First-principles data

Calculations on Au$_{5}$In$_{4}$Sn [I4/m, no. 87] with r2SCAN yield a cell volume per atom of 22.9 Å³/atom.

With r2SCAN, we obtain for Ba$_{2}$Ag$_{7}$In [P$\bar{4}$m2, no. 115] a cell volume per atom of 25.4 Å³/atom.

Calculations on Cu$_{5}$Sb$_{2}$ [Ibam, no. 72] with r2SCAN yield a cell volume per atom of 15.3 Å³/atom.

In the lab, K3(B12H12)I (R-3m) shows a volume of 12.19 Å³/atom (diffraction). Calculations on K$_{3}$(B$_{12}$H$_{12}$)I [R$\bar{3}$m, no. 166] with r2SCAN yield a cell volume per atom of 12.0 Å³/atom.